First-principles data

compound; symmetry; system; method; remark; result; experiment
Ga2Al4P3As3; P3m1; -; PET-OMAD-S (machine-learned potential); -; bulk modulus 72 GPa; -
SrMg2Bi2; I4/mmm; -2% (001) biaxial strain; PBEsol; -; average volume per atom 29.5 Å^3/atom; -
Rb2TlGaSe6; Cm; -; PBEsol; -; heat of formation -0.49 eV/atom; -
In2PbCl2Br2; C2/m; -; LDA; doubtful: it includes the strain energy of another functional's geometry; heat of formation -0.95 eV/atom; -
MoInZn2; P4/mmm; -; r2SCAN+SOC; -; calculated band-gap energy 0.00 eV; -
manganese aluminum boride MAB phase; Cmmm; -2% strain applied along the [100] axis; HSE06; -; average volume per atom 8.7 Å^3/atom; unstrained Mn2AlB2 (Cmmm): volume = 9.35 Å³/atom (diffraction)
Y2AuO2; I4/mmm; -; r2SCAN; -; room-temperature resistivity 20.9 μΩ·cm; -
rutile-type ZrO2; P42/mnm; at 2 GPa; r2SCAN; -; average volume per atom 12.8 Å^3/atom; ZrO2 (P21/c) at ambient pressure: volume = 11.74 Å³/atom (diffraction)